K2ReH9 in P-62m
functional: r²SCAN
average volume per atom: 12.0 Å³ per atom
observed: volume 12.23 Å³/atom (diffraction)

EuF2 in Fm-3m
functional: B3LYP
average volume per atom: 17.1 Å³ per atom
observed: volume 16.23 Å³/atom (diffraction)

Ba2BiInSe5 in Cmc21
functional: vdW-DF-cx
average volume per atom: 29.8 Å³ per atom
observed: volume 30.29 Å³/atom (293 K, diffraction)

rock-salt LaTe in Fm-3m
functional: SCAN
average volume per atom: 34.0 Å³ per atom
observed: volume 32.91 Å³/atom (diffraction)